| Formula | Space group | System | Theory | Remark | Result | observed |
|---|---|---|---|---|---|---|
| Fe₃NiN | Pm-3m, cubic | [110] axis strained uniaxially by +0.75% | BLYP | - | theoretical band gap E_g 0.00 eV | - |
| CsPt₂Se₃ | R-3m, rhombohedral | biaxially strained by +1% in the (10-10) plane | PET-OMat-S (machine-learned potential) | - | strain energy 0.981 meV per atom; avg. in-plane stress (+ = tension) 0.469 GPa | - |
| Co₃Cu₂ | C2/m, monoclinic | biaxially strained by -0.8% in the (100) plane | DFT (PBEsol) | - | longest Co–X distance (X = first-shell neighbor) 2.574 Å; relative change in the (100) interplanar spacing 0.983 % | - |
| tetragonal Sr₂MgWO₆ | - | - | PET-OMAD-S (machine-learned potential) | - | V/N 12.3 Å3/atom | - |
| Pb₂OS | P-4m2, tetragonal | - | DFT (LDA) | - | min. optical phonon freq. at Γ (imag. as negative) -122.5 cm^-1 | - |
| ordered Hf₀.₅Ti₀.₅O₂ | P2₁/m, monoclinic | [010] axis strained uniaxially by +1.2% | SevenNet-l3i5+D3(BJ) (machine-learned potential) | - | V/N 10.8 Å3/atom | - |
| Ta2AsP | Imm2 | +3% uniaxial strain along [010] | DFT (PBE) | - | V/N 16.9 Å3/atom | - |
| NiCu₂ | I4/mmm, tetragonal | biaxially strained by -0.8% in the (001) plane | MEAM (force field) | - | V/N 11.4 Å3/atom | - |
| Cs₃BiSbBr₉ | P3m1, trigonal | [1-100] axis strained uniaxially by -1.2% | DFT (PBE) | - | V/N 41.3 Å3/atom | - |
| LaYAl₂O₆ | P-3m1, trigonal | - | SevenNet-0 (machine-learned potential) | - | incompressibility 157 GPa | - |
| GaIn3O6 | Cm | - | DFT (PBE) | - | volumetric mass density 6.383 g cm⁻³; ⟨d_NN⟩ 2.033 Å; lattice parameter a 11.63 Å; cell length b 3.299 Å; cell parameter along the c axis 7.183 Å; conventional-cell β 105.6 deg | - |
| L10 NiFe | P4/mmm | started as P4/mmm | DFT (LDA) | - | net magnetic moment μ 1.61 μB/atom | Fe0.5Ni0.5 (alloy, Fm-3m): saturation moment per atom 1.69 μB (experimental value quoted from Swartzendruber et al.) |
| ordered SnSSe₀.₅Te₀.₅ | P3m1, trigonal | +2% biaxial strain parallel to (0001), zero out-of-plane strain | DFT (LDA) | - | DOS within ~0.2 eV of E_F 0.250 states/eV per atom; strain energy 7.738 meV per atom; avg. in-plane stress (+ = tension) 2.406 GPa | - |
| ZrTaNb₂N₄ | Pmm2, orthorhombic | - | SevenNet-l3i5 (machine-learned potential) | - | min. optical phonon freq. at Γ (imag. as negative) 122.6 cm^-1 | - |
| Fe₇Ru | P-6m2, hexagonal | under an applied pressure of 4 GPa | DFT (r2SCAN) | doubtful | V/N 10.2 Å3/atom | - |
| ordered Sn₀.₃₁₂₅Ge₀.₄₃₇₅Si₀.₂₅ | P3m1, trigonal | sheared by +4.5% between the [1-100] and [11-20] axes | DFT (PBEsol) | - | ⟨d_NN⟩ 2.492 Å; minimum first-shell distance around Si 2.406 Å; longest Si–X distance (X = first-shell neighbor) 2.612 Å | - |